DFT results

Calculations on Zr2Al2C3 [R-3m] with r2SCAN meta-GGA yield a density of 5.29 g/cm³, a formation energy with respect to competing phases of 87 meV/atom, a cohesive energy of 6.53 eV per atom and a DOS at the Fermi level of 0.21 per eV per atom.
Calculations on Re2Se3S [P-1] with r2SCAN+rVV10 yield a calculated minimum direct band gap of 1.17 eV.
With r2SCAN meta-GGA, we obtain for cesium auride (CsAu) [Cmcm] a magnetic moment of 0.00 μ_B/atom.
Calculations on LiV3S4 [P-3m1] with r2SCAN meta-GGA yield a max. atomic moment of 2.15 μB, a μ_0M_s of 0.00 T and a magnitude of the spin polarisation P at the Fermi energy of 0.0 %.
With r2SCAN+U fit to orders, Monte Carlo, we obtain for Cs3CoFeO5 [Pm] (transition: Curie) a TC (energy-mapping method) of 482 K.
Calculations on potassium hexafluorostannate (K2SnF6) [Fm-3m] with PBE0 yield a calculated bandgap energy of 8.76 eV.
With DFT (PBE), we obtain for Al2B2P2O11 [Imm2] a density of 1.39 g/cm³, a formation energy with respect to competing phases of 42 meV/atom and a cohesive energy of 6.08 eV per atom.
With r2SCAN meta-GGA, we obtain for YScH3 [Fd-3m] a density of 3.68 g/cm³, a formation energy with respect to competing phases of 58 meV/atom, a cohesive energy of 3.68 eV per atom and a DOS at the Fermi level of 0.39 per eV per atom.
Calculations on Mn2F5 [C2/m] with r2SCAN+U yield a formation energy per atom of -2.81 eV per atom.
With r2SCAN meta-GGA, we obtain for CsPd5As3 [Cmcm] a volume per atom of 19.9 Å3/atom.
With r2SCAN meta-GGA, we obtain for Au2CdAl2 [P-4m2] a density of 7.98 g/cm³, a formation energy with respect to competing phases of 232 meV/atom, a cohesive energy of 3.16 eV per atom and a DOS at the Fermi level of 0.42 per eV per atom.
Calculations on Sr3MoO6 [P2_1/c] with r2SCAN meta-GGA yield a density of 5.14 g/cm³ and a cohesive energy of 5.67 eV per atom.
Calculations on Ba2TiVS6 [P-3m1] with r2SCAN meta-GGA yield a volume per atom of 22.6 Å3/atom.
With r2SCAN+rVV10, we obtain for Cs2TiVCl6 [P-3m1] a calculated minimum direct band gap of 0.95 eV.
Calculations on CsMo2Br6Cl [I4_1/amd] with r2SCAN+U+rVV10 yield a formation energy per atom of -1.16 eV per atom.
With r2SCAN meta-GGA, we obtain for ZrNH [Cmce] a calculated bandgap energy of 2.31 eV.
Calculations on Ga3IrSe3 [R3m] with r2SCAN+rVV10 yield a magnetic moment of 0.00 μ_B/atom.
With r2SCAN+U, we obtain for Cs3Co4O8 [P2] a max. atomic moment of 2.90 μB, a μ_0M_s of 0.04 T and a ferromagnetic stabilization energy relative to the lowest competing magnetic order of -376 meV per magnetic atom.
With r2SCAN meta-GGA, we obtain for Hg2HfF6 [R-3] (nonmagnetic calculation) a formation energy per atom of -2.75 eV per atom.
With r2SCAN+U, we obtain for BiMnO(AsO4) [C2/c] a max. atomic moment of 4.00 μB, a μ_0M_s of 0.00 T and a ferromagnetic stabilization energy relative to the lowest competing magnetic order of -29 meV per magnetic atom.
With r2SCAN+U+rVV10, we obtain for cesium chromium trichloride (CsCrCl3) [Pm-3m] a volume per atom of 25.2 Å3/atom. Measurements on CsCrCl3 (P63mc) find a volume of 28.38 Å³/atom (diffraction).
Calculations on Eu2CoSi2O7 [P-421m] with r2SCANh yield a calculated bandgap energy of 1.37 eV.
Calculations on Li3TlO3 [P21/c] with HSEsol yield a formation energy per atom of -1.49 eV per atom.
With an optimally tuned hybrid (PBE-based, with a spin-orbit correction), we obtain for NaYCdO3 [C2/m] a calculated Eg^dir − Eg (optimally tuned hybrid) of 0.06 eV.
Calculations on BeSiO3 [Aem2] with r2SCAN0 yield a volume per atom of 10.3 Å3/atom.
With r2SCAN meta-GGA, we obtain for cupric oxide (CuO) [P4_2/mmc] a current spin polarization along the optimal direction of 0.0 %, a largest altermagnetic band splitting of 0.00 eV, a mean altermagnetic spin-splitting energy ⟨ΔE⟩ of 0.000 eV and an energy by which the lowest altermagnetic ordering is favored over its best non-AM competitor of -15.4 meV per magnetic atom.
Calculations on BaSiB2O6 [P21/c] with G0W0 with spin-orbit coupling yield a calculated bandgap energy of 8.44 eV.
With r2SCAN meta-GGA, we obtain for copper metaphosphate (CuP2O6) [Pbam] a magnetic moment of 0.00 μ_B/atom.
With DFT (PBE), we obtain for Ni3O2(PO4) [P-3m1] an elastic shear modulus of 68 GPa and an E of 177 GPa.
With r2SCAN+rVV10, we obtain for Sr2YS3 [Immm] a magnetic moment of 0.00 μ_B/atom.
Calculations on YbAuPb [F-43m] with DFT (PBE) yield a magnetic moment of 0.00 μ_B/atom.
With r2SCAN meta-GGA, we obtain for RbCdIn2P3 [Ama2] a density of 4.41 g/cm³, a formation energy with respect to competing phases of 22 meV/atom and a cohesive energy of 2.79 eV per atom.